Computed values

compound, symmetry, system, theory, result, expt.
rock-salt potassium iodide, -, -, r²SCANh, unit-cell parameter a 7.093 Å, a = 7.06 Å
L12 ScPt3, Pm-3m, -, "PET-MAD (a learned potential that was trained on r²SCAN), at its own relaxed structure and not DFT's", cell volume per atom 16 Å³ per atom, volume 15.50 Å³/atom (diffraction)
C15b ZrNi₅, -, -, RPBE, Zr spin moment 0.04 μ_B; Ni spin moment 0.35 μ_B, -
orthorhombic ScSI, Pmmn, on the r2SCAN+rVV10 structure, LC-ωPBE, calculated direct gap E_g^dir 7.45 eV, -